DFT results

According to r²SCAN, Mn3N2 (R-3c) has a DOS near E_F (about ±0.2 eV) of 0.683 states/eV per atom, a spin polarization P close to the Fermi level of 43.76 % and a highest spin magnetic moment among all atomic sites of 3.058 μB. Measurements on Mn3N2 (I4/mmm) find an ordered moment of 3.4 μB (for Mn, 11 K, neutron powder diffraction). At the GGA-PBEsol level, the (001) surface plane of tetragonal CdSn4Se5 (I4/mmm, #139) (film 14.7 angstroms in thickness) shows a DOS near E_F (about ±0.2 eV) of 0.145 states/eV per atom. According to GGA-PBEsol, AuAg4 (I4/mmm) has a DOS near E_F (about ±0.2 eV) of 0.245 states/eV per atom. According to HSE, a (100)-oriented slab of FePt2Ni (approximately 9 Å thick, with Co on the outermost Fe sites) has a DOS near E_F (about ±0.2 eV) of 0.325 states/eV per atom, a spin polarization P close to the Fermi level of -22.57 % and a highest spin magnetic moment among all atomic sites of 3.652 μB. According to r2SCAN+rVV10+SOC, the (100) surface plane of tetragonal Ca2Pd2Bi (P4/mbm, #127) (film 3.9 angstroms in thickness) has a DOS near E_F (about ±0.2 eV) of 0.513 states/eV per atom. According to HSE, a (001)-oriented slab of Ba2LaO3 (about 12 Å thick, orientation given in the ordered crystal's axes, with strontium in place of the outermost barium) has a DOS near E_F (about ±0.2 eV) of 0.273 states/eV per atom. According to r²SCAN, a (11-20)-oriented slab of Mo2C (dimolybdenum carbide) (approximately 10 Å thick, with Ti on the outermost Mo sites) has a DOS near E_F (about ±0.2 eV) of 0.588 states/eV per atom, a spin polarization P close to the Fermi level of -1.11 % and a highest spin magnetic moment among all atomic sites of 0.283 μB. According to HSE, tetragonal TiNi2Ga (P4/mmm, #123) has a DOS near E_F (about ±0.2 eV) of 0.514 states/eV per atom and an average Fermi velocity of 3.668 10⁵ m/s. At the GGA-PBEsol level, the (110) surface plane of monoclinic TaMo10 (C2/m, #12) (film 12.4 angstroms in thickness) shows a DOS near E_F (about ±0.2 eV) of 0.758 states/eV per atom. According to HSE, the (110) surface plane of tetragonal Sc5NiAg4 (P4/mmm, #123) (film 9.3 angstroms in thickness) has a DOS near E_F (about ±0.2 eV) of 0.725 states/eV per atom. According to r2SCAN+SOC, tetragonal SrLa2 (I4/mmm, #139) has a DOS near E_F (about ±0.2 eV) of 1.203 states/eV per atom and an average Fermi velocity of 2.872 10⁵ m/s. According to HSE, the (001) surface plane of tetragonal HfTa4C5 (tetratantalum hafnium pentacarbide) (I4/m, #87) (film 6.7 angstroms in thickness) (remark: doubtful) has a DOS near E_F (about ±0.2 eV) of 0.212 states/eV per atom.